Compound & Space group & System & Functional & Remark & Result & experiment \\
\hline
wurtzite AlN & P63mc & -2.25% biaxial strain in the (0001) plane & GGA-PBEsol & - & lowest Γ-point phonon frequency excluding acoustic modes (imaginary reported as negative) 225.2 1/cm; orientation-averaged phonon thermal conductivity at 300 K 359.9 W m⁻¹ K⁻¹; in-plane (⊥ c) lattice thermal conductivity at 300 K 372.9 W m⁻¹ K⁻¹; κ$_{L}$ along the c axis at 300 K 334.1 W m⁻¹ K⁻¹; Tr(κ$_{L}$)/3 at 300 K with zero isotopic mass variance 360.5 W m⁻¹ K⁻¹ & unstrained AlN (P63mc): thermal conductivity 170 W/(m K) (manufacturer's data), thermal conductivity 180 W/(m K) (ceramic, sintered), thermal conductivity 260 W/(m K) (ceramic, >99.8% purity) \\
HfNbN$_{2}$ & P-6m2, #187 & - & LDA & - & cell volume per atom 10.7 Å³ per atom & - \\
SiO2 & I41/amd & - & GGA-PBEsol & - & v$_{t}$ (polycrystal) 6.392 km/s; Θ$_{D}$ (elastic) 1029 K & SiO2 (amorphous): transverse speed of sound 3764 m/s (293 K, fused silica); SiO2 (quartz, P3121): Debye temperature 570 K (298 K, from elastic constants, from room-temperature elastic constants) \\
TaCo$_{3}$ & Pm-3m, #221 & on the lattice of TaIr3 & GGA-PBEsol & - & nearest-neighbor distance averaged over all atoms 2.747 angstrom; average nearest-neighbor distance at the 12-coordinate Co site 2.747 angstrom & - \\
KNO$_{3}$ (nitrate of potash) & R3m, #160 & at 4 GPa & GGA-PBEsol & - & (V − V$_{0}$)/V$_{0}$ -16.96 % & - \\
InAlSb$_{2}$ & P-4m2, #115 & -2.25% biaxial strain in the (001) plane, other dimensions held & LDA & - & elastic strain energy 12.10 meV per atom; ⟨σ$_{∥}$⟩ (tension positive) -2.910 GPa & - \\
CaF2-type nickel disilicide & - & at 8 GPa & GGA-PBEsol & - & cell volume per atom 12.5 Å³ per atom & NiSi2 (Fm-3m) at ambient pressure: volume 13.17 Å³/atom (diffraction) \\
CdZnS$_{2}$ & P6$_{3}$mc, #186 & - & HSE06@PBE & - & theoretical lowest direct bandgap 2.428 eV & - \\
MgHgS$_{2}$ & P-4m2, #115 & -2% uniaxial strain along [001] & GGA-PBEsol & - & m$_{e}$* 0.14 m_e & - \\
ilmenite-type magnesium metagermanate & R-3, #148 & - & GGA-PBEsol & - & G$_{VRH}$ 99.78 GPa; Hill-averaged Young's modulus 252.2 GPa; second-order elastic constant C$_{11}$ 357.1 GPa; second-order elastic constant C$_{12}$ 138.1 GPa; second-order elastic constant C$_{13}$ 84.38 GPa & - \\
perovskite potassium zinc trifluoride & Pm-3m, #221 & - & r²SCAN & - & theoretical band gap 4.58 eV & - \\
Ti$_{2}$HfC$_{3}$ & I4/mmm, #139 & - & GGA-PBEsol & without LO-TO splitting & top zone-centre optical mode 678 1/cm & - \\
Pd (palladium) & Fm-3m, #225 & +2.25% shear strain between [110] and [001] & AM05 & - & DOS within ~0.2 eV of E$_{F}$ 2.100 states/eV per atom; average Fermi velocity 2.977 10⁵ m/s; ħω_p (directional average) 7.530 eV; orientation-averaged ρλ product 4.021 10⁻¹⁶ Ω m²; elastic strain energy 1.712 meV per atom; tangential stress 1.766 GPa & unstrained Pd (Fm-3m): plasma energy 5.5 eV \\
C15 Pt$_{2}$La & - & - & GGA-PBEsol & - & cell volume per atom 19.4 Å³ per atom & volume 19.43 Å³/atom (diffraction) \\
GaBP$_{2}$ & P3m1, #156 & +2% biaxial strain in the (0001) plane & GGA-PBEsol & - & bulk modulus B$_{0}$ 98 GPa & - \\
CdAs$_{2}$O$_{6}$ (cadmium metaarsenate) & P-31m, #162 & +2.25% uniaxial strain along [0001] & PET-OMAD-S (machine-learned potential) & - & cell volume per atom 11.5 Å³ per atom & unstrained CdAs2O6 (P-31m): volume 10.91 Å³/atom (293 K, diffraction) \\